Simulation summary

Calculations on cubic Ca<sub>3</sub>AsN with diffusion Monte Carlo on cohesion (with LDA's fixed nodes) yield a DMC cohesive energy of 3.86 eV atom⁻¹.
Calculations on MnPO<sub>3</sub>F [P6<sub>3</sub>mc] with r2SCAN+rVV10 yield a net spin moment of 0.00 μB/atom.
With r2SCAN+rVV10, we obtain for FLiBe [R-3] an atomic volume of 10.6 Å³/atom. Experimentally, it has a volume of 10.82 Å³/atom (diffraction).
With r2SCAN+rVV10, we obtain for PbCuO<sub>2</sub> [Imma] an atomic volume of 13.9 Å³/atom.
Calculations on Ba<sub>2</sub>NdZn<sub>6</sub> [Imma] with DFT (r2SCAN) yield a heat of formation of -0.26 eV atom⁻¹.
Calculations on Li<sub>3</sub>Be<sub>2</sub>B [R-3m] (treated as non-magnetic) with DFT (r2SCAN) yield a mass per unit volume of 0.93 g cm⁻³, an atomization energy per atom of 3.10 eV atom⁻¹ and a density of states at the Fermi level of 0.25 per eV per atom.
Calculations on Hf<sub>3</sub>Re<sub>2</sub>Si<sub>3</sub>C [P6<sub>3</sub>/mcm] with DFT (r2SCAN) yield an atomic volume of 14.5 Å³/atom.
With DFT (r2SCAN), we obtain for LiCa<sub>2</sub>ReH<sub>6</sub> [Fm-3m] a computed E<sub>g</sub>^dir of 2.58 eV.
With DFT (r2SCAN), we obtain for Pa<sub>2</sub>Ru<sub>2</sub>Sn [P4/mbm] a net spin moment of 0.00 μB/atom.
Calculations on BaWON<sub>2</sub> [P3<sub>1</sub>] with hybrid DFT (HSE06) yield a computed electronic band gap of 2.48 eV.
With r2SCAN+rVV10, we obtain for RbAlSb<sub>2</sub> [Cm] a net spin moment of 0.00 μB/atom.
With a learned potential, on a structure that the potential relaxed and DFT didn't, we obtain for TlAl<sub>2</sub>TeBr<sub>5</sub> [P1] a volume of the MLFF-optimized structure without DFT optimization of 33.02 Å³/atom, a formation energy from a machine-learning potential on its own relaxed structure without DFT relaxation of -1.102 eV atom⁻¹ and a ML-potential decomposition energy (negative if stable, structure relaxed by the potential and not by DFT) of 25 meV atom⁻¹.